DFT results

r2SCAN+D3(BJ) predicts that MnC₂O₆ in #14 ((001) biaxial strain, ε = +1.2%) has a lattice constant a of 4.764 Å, a lattice constant b of 6.794 Å, a lattice constant c of 7.648 Å, a density of 2.388 g/cm³, a mean distance to the nearest neighbour of 1.351 Å and a shortest distance from O to its first shell of neighbours of 1.267 Å.
DFT (LDA) gives a sheet of WMoS2Te2 (remark: doubtful) an electron affinity of 3.53 eV.
MACE-MPA-0 (machine-learned potential) gives AlGa₃As₂Sb₂ in #160 a bulk modulus of 52 GPa.
DFT-PBE gives In3AlP3As in Pmmm an energy of formation of -0.05 eV per atom.
MACE-MPA-0 (machine-learned potential) gives Li₂Na₂OSe in #160 (remark: without LO-TO splitting) a top optical phonon of 410 cm⁻¹.
revPBE predicts that ordered Ga₀.₈Al₀.₂N in #119 ((100) biaxial strain, ε = +1.5%) has a computed band gap of 1.73 eV. Measurements on Ga0.8Al0.2N (alloy, wurtzite, P63mc) find a band gap of 3.88 eV (film, 295 K, optical transmission).
PBEsol+D3(BJ) predicts that SnAuLi₂ in #216 ((111) biaxial strain, ε = -2.4%) has a computed band gap of 0.00 eV.
EAM (force field) predicts that L10 FeNi (+0.8% [001] uniaxial strain) (remark: without LO-TO splitting) has a top optical phonon of 294 cm⁻¹.
DFT-PBEsol predicts that Zn₂Mg₅O₇ in #166 has a bulk modulus of 168 GPa.
DFT-PBEsol gives double perovskite barium neodymium niobate (remark: doubtful) a mean electron mass of 4.52 electron masses.
DFT-PBE gives CuAlO2 in R3m a volume of 11.5 Å³ per atom. As measured, CuAlO2 (R-3m) has a volume of 10.04 Å³/atom (diffraction).
PET-MAD-S 1.6 (machine-learned potential) gives Hf₃N₂O₃ in #63 (-0.75% [100] uniaxial strain) a volume of 13.9 Å³ per atom.
MACE-MPA-0 (machine-learned potential) predicts that ZrW₃Si₅ in #8 has an energy of formation of -0.23 eV per atom.
PBE+U predicts that melilite-type MnEu₂Si₂O₇ has a computed gap between filled and empty bands at the mesh's k-points, which can be wider than the band gap (0 if under 0.1 eV) of 1.63 eV.
DFT-PBEsol gives AgCo₄ in #5 (sheared by +6.75% between the [100] and [010] axes) a net moment of 1.30 μB per atom.
DFT-PBEsol gives MoLa₂N₂O₂ in #187 (under 10 GPa pressure) a change in volume of -5.361 %.